Simulation summary

(010)-oriented Ge1 Pd1 Pt1 Si1 surface (No. 26), 18.5 Å thick layer; GGA-PBE; work function: 4.7 eV
Mg2CdZnTe4 (P3m1); HSE06; theoretical largest gap near EF: 2.089 eV; theoretical E_gap (HOMO-LUMO): 2.089 eV
potassium iron trifluoride (No. 140), neutral fluorine-site vacancy (site 2 of 2), 30-atom supercell; HSE06; total spin magnetic moment of the cell: 23 μB; max. atomic spin moment ms: 3.478 μB
NaBH4 (P42/nmc), (001) surface, 11.6 Å film; HSE06; valence band maximum below the vacuum level: 7.7 eV
ordered Hf0.25Ti0.75O2 (No. 3), neutral titanium-site vacancy (site 2 of 3), 24-atom supercell; GGA-PBE; average outward displacement of the defect's nearest neighbors: 0.178 Å; largest displacement magnitude among host-lattice atoms: 0.297 Å
(111)-oriented elemental silver surface, 12.0 Å thick layer; LDA (remark: doubtful: it includes the strain energy of another functional's geometry); γ_surf: 1.2 J m⁻²; vs measured: Ag (Fm-3m): mean surface energy 1.14 J/m² (crystal-vapour)
CoAgAl2 (P4/mmm), (110) surface, 4.0 Å film; PET-OMat-S (machine-learned potential); γ_surf: 1.4 J m⁻²
Al2 Ga1 In1 O6 (No. 8), neutral oxygen-site vacancy (next to 2 Al, 1 Ga and 1 In), 30-atom host supercell, chemical potentials taken from the elemental phases; GGA-PBE; formation energy E_f: 4.2 eV
Ge2 Se3 Sn4 Te3 (No. 6), antimony replacing tellurium (site 1 of 3), 1-in-6 replacement; GGA-PBEsol; substitution energy: 0.6 eV
Bi2 Mn1 Te4 (No. 166), atomically thin sheet, 1-layer slab; revTPSS; theoretical band gap Eg: 0.8 eV; vs measured: Bi2 Mn1 Te4 (R-3m): band gap 0.06 eV (film, 2 layers, 7 eV laser ARPES)
(11-20)-oriented Cs1 F1 La1 N1 surface (No. 160), 3.9 Å thick layer; GGA-PBE; EA: 1.2 eV
Cd3 Hg3 S2 Se4 (No. 156), neutral sulfur-site vacancy (next to 4 Cd), 36-atom host supercell, chemical potentials taken from the elemental phases; GGA-PBEsol; formation energy E_f: 2.8 eV
O4 Sn1 Ti1 (No. 14); HSE06 (remark: doubtful: it includes the strain energy of another functional's geometry); enthalpy of mixing ΔH_mix from the Pa-3 end members SnO2 and TiO2: 6.322 meV atom⁻¹
ordered GaSb0.25As0.75 (No. 156), neutral antimony-site vacancy, 32-atom host supercell, chemical potentials taken from the elemental phases; PET-OMat-S (machine-learned potential); formation energy E_f: 2.0 eV
thorium diantimonide (No. 67), neutral antimony-site vacancy (5-fold site), (110) biaxial strain ε = +1.5%, 24-atom cell, Sb-rich limit; GGA-PBEsol (remark: doubtful); formation energy E_f: 2.4 eV
K5Sr2P3 (I4/mmm); MACE-MPA-0+D3(BJ) (machine-learned potential); E_f: -0.5 eV/atom
ε-indium monoselenide, atomically thin sheet, 2 ML; r²SCAN; valence band maximum below the vacuum level: 5.9 eV
(100)-oriented Ge2 Si2 Ti1 W1 surface (No. 5), 8.3 Å thick layer; LDA; density of states within about 0.2 eV of the Fermi energy: 0.557 states/eV per atom
B2 Fe1 Ni1 (No. 31); RPBE (remark: doubtful: it includes the strain energy of another functional's geometry); E_f: -0.3 eV/atom
AlH3 (Pnnm), (001) surface, 8.6 Å film; LDA; valence band maximum below the vacuum level: 5.7 eV
(100)-oriented N5 Sc4 Y1 surface (No. 12), 14.1 Å thick layer; GGA-PBE; valence band maximum below the vacuum level: 3.8 eV
barium cuprate (No. 63); r²SCAN; V/N: 16 Å3/atom
Nb1 S1 Se1 (No. 6), neutral hydrogen interstitial, 36-atom host supercell, chemical potentials taken from the elemental phases; optB88-vdW (remark: doubtful: it includes the strain energy of another functional's geometry); formation energy E_f: -0.5 eV
HfZrO4 (P21/m), (010) surface, 7.2 Å film; GGA-PBE (remark: doubtful: it includes the strain energy of another functional's geometry); γ_surf: 0.9 J m⁻²
ilmenite-type lithium metaarsenate (No. 148), phosphorus replacing oxygen, 1-in-24 replacement; r²SCAN (remark: doubtful: the cells may differ in a second way, such as a distortion that only some of them made, so their differences needn't come from the stated change); lattice parameter along the a axis: 4.915 Å; c-axis length: 15.17 Å; avg. dopant–NN distance (3 neighbors): 2.420 Å; ΔV_atom/V_atom: 7.119 %
tungsten telluride (No. 160), atomically thin sheet, 1-layer slab; PET-MAD-S 1.6 (machine-learned potential) (remark: doubtful: it includes the strain energy of another functional's geometry); E_f: -0.1 eV/atom
ordered Mg0.5Cd0.5S (No. 156), tellurium replacing sulfur (next to 1 Cd and 3 Mg), 1-in-18 replacement; HSE06@PBE; theoretical largest gap near EF: 2.878 eV; theoretical E_gap (HOMO-LUMO): 2.878 eV
Ge3Si5 (R3m), neutral Si-on-Ge antisite (site 1 of 3), 32-atom cell, Ge-rich; GGA-PBEsol (remark: doubtful); formation energy E_f: -0.1 eV
ordered In0.5Al0.5N (No. 156), carbon replacing nitrogen (next to 4 Al), doped with 25% carbon; PBEsol0 (remark: doubtful); total spin magnetic moment of the cell: 0.277 μB; max. atomic spin moment ms: 0.099 μB
(001)-oriented Au1 Ni2 Sn1 surface (No. 63), 6.4 Å thick layer; GGA-PBEsol; density of states within about 0.2 eV of the Fermi energy: 0.662 states/eV per atom
(111)-oriented Cl6 Tl2 W1 surface (No. 225), 5.8 Å thick layer; GGA-PBE; γ_surf: 0.0 J m⁻²
(001)-oriented pyrite-type CdS2 surface, 15.7 Å thick layer; SCAN (remark: doubtful: the k-points may have missed a band edge, or a crossing of bands); EA: 3.5 eV